DFT results

Task: estimate the HSE06@PBE result for the zinc-blende SiGe(110) surface (5.9 Å slab, dangling bonds saturated with H).
Answer: theoretical direct band gap 2.161 eV

Q: What does PBE give for a slab model of the (11-20) surface of cesium potassium bromide CsKBr2 (ca. 7 Å thick, outermost cesium exchanged for rubidium)?
A: The theoretical direct band gap is 3.821 eV.

Task: estimate the HSE06@PBE result for the Cs2SeBr6(111) surface [Fm-3m, #225] (film thickness 6.2 Å).
Answer: theoretical direct band gap 3.158 eV

Task: estimate the HSE06@PBE result for the ZnSiN2(11-20) surface [R3m, #160] (film thickness 9.3 Å).
Answer: theoretical direct band gap 2.479 eV

Task: estimate the MS2 result for SnSb2Te4 [R-3m] (remark: doubtful: the gap is so narrow that the bands may be crossed or inverted).
Answer: theoretical direct band gap 0.101 eV

Task: estimate the HSE06@PBE result for rock-salt NaBr [Fm-3m, #225].
Answer: theoretical direct band gap 5.168 eV
In experiments on it, the band gap is 7.5 eV (NaCl structure).

Task: estimate the HSE06@PBE result for the Ba6SiGeI4(010) surface [Fdd2, #43] (film thickness 7.1 Å).
Answer: theoretical direct band gap 0.992 eV

Q: What does WC give for a slab model of the (11-20) surface of Al2CTe (thickness: approx. 7 Å, indexing: ordered cell)?
A: The theoretical direct band gap is 0.862 eV.

Q: What does HSE06@PBE give for a free-standing 2D crystal of InGaSeTe [R3m, #160] (3-layer-thick film)?
A: The theoretical direct band gap is 1.271 eV.

Task: estimate the LDA result for a free-standing 2D crystal of SnGeSe2 [Pmc21, #26] (3-layer-thick film).
Answer: theoretical direct band gap 0.549 eV

Q: What does HSE06 give for a free-standing 2D crystal of 6H-CdI2 [P-3m1, #164] (4-layer-thick film)?
A: The theoretical direct band gap is 3.338 eV.
When CdI2 (P63mc) is measured, the smallest direct gap is 3.8 eV (at an unstated temperature, by optical reflectivity, on a single crystal).

Task: estimate the PBE+D3 result for the (0001) surface of beta-Si3N4 [P63/m] (4.4 Å film).
Answer: theoretical direct band gap 1.422 eV
In the lab, bulk Si3N4 (γ, spinel, Fd-3m) shows a band gap of 5.05 eV (direct).

Q: What does HSE06 give for the (11-20) surface of Sn2SSe [R-3m] (8.3 Å film)?
A: The theoretical direct band gap is 1.315 eV.

Q: What does revPBE+D3 give for the Cd2Zn3S4Te(11-20) surface [R3m, #160] (film thickness 6.1 Å)?
A: The theoretical direct band gap is 2.111 eV.

Task: estimate the PBE+D3(BJ) result for a sheet of Hg3AsSe3SI [P63mc] (2 layers).
Answer: theoretical direct band gap 1.250 eV

Task: estimate the HSE06@PBE result for the indium selenide InSe [R3m, #160].
Answer: theoretical direct band gap 0.899 eV
As measured, it has a smallest direct gap of 1.35 eV (rhombohedral).

Q: What does RPBE give for a (11-20) slab of Ga-Al-Bi compound GaAlBi2 [P3m1, #156] (film thickness 4.5 Å)?
A: The theoretical direct band gap is 1.198 eV.

Task: estimate the LDA+SOC result for a free-standing 2D crystal of SnGeS2Se2 [Pm, #6] (2-layer-thick film) (remark: doubtful: the gap is so narrow that the bands may be crossed or inverted).
Answer: theoretical direct band gap 0.166 eV

Q: What does GLLB-SC give for Ga2SeS [P-3m1]?
A: The theoretical direct band gap is 2.116 eV.

Task: estimate the PBE result for the (11-20) surface of ZnInAlS4 [R3m] (7.9 Å film).
Answer: theoretical direct band gap 1.468 eV

Q: What does WC give for the strontium zirconium oxide SrZrO2 [R3m, #160]?
A: The theoretical direct band gap is 0.663 eV.

Task: estimate the HSE06 result for the (100) surface of In4GaSb5 [I-4m2] (9.3 Å film).
Answer: theoretical direct band gap 1.171 eV
Measurements on bulk Ga0.2In0.8Sb (alloy, F-43m) find a band gap of 0.23 eV (polycrystal, 300 K, electrical and optical).

Q: What does HSE06 give for the zircon-type LuVO4(110) surface [I41/amd, #141] (film thickness 7.4 Å)?
A: The theoretical direct band gap is 4.151 eV.
As measured, bulk LuVO4 (I41/amd) has a band gap of 3.87 eV (luminescence excitation spectra).

Task: estimate the PBE+D3(BJ) result for a free-standing 2D crystal of magnesium cadmium chloride MgCdCl4 [C2/m, #12] (2-layer-thick film).
Answer: theoretical direct band gap 4.089 eV

Q: What does HSE06 give for a free-standing 2D crystal of ZrTiSeS5 [Pm, #6] (2-layer-thick film) (remark: doubtful: the run may have ended in a false, metastable or unconverged electronic or spin state)?
A: The theoretical direct band gap is 1.046 eV.

Q: What does PBEsol give for the indium yttrium aluminum nitride InYAl2N4 [P3m1, #156]?
A: The theoretical direct band gap is 1.360 eV.

Q: What does HSE06@PBE give for the anatase-type ZrO2(110) surface (film thickness 4.2 Å)?
A: The theoretical direct band gap is 4.725 eV.
When bulk ZrO2 (monoclinic, P21/c) is measured, the smallest direct gap is 5.3 eV (electron energy loss spectroscopy).

Task: estimate the PBEsol result for the Te2GeO6(010) surface [P21/c, #14] (film thickness 13.8 Å).
Answer: theoretical direct band gap 2.562 eV

Q: What does HSE06@PBE give for the BaSeO3(010) surface [P21/m, #11] (film thickness 11.3 Å)?
A: The theoretical direct band gap is 4.916 eV.

Q: What does revPBE give for Ga3PAs2 [Imm2, #44]?
A: The theoretical direct band gap is 0.713 eV.

Task: estimate the HSE06@PBE result for the (100) surface of InGa2N3 [Cmc21] (15.0 Å film).
Answer: theoretical direct band gap 2.091 eV

Task: estimate the PBEsol result for the (11-20) surface of PbSnSe2 [R-3m] (8.5 Å film).
Answer: theoretical direct band gap 0.791 eV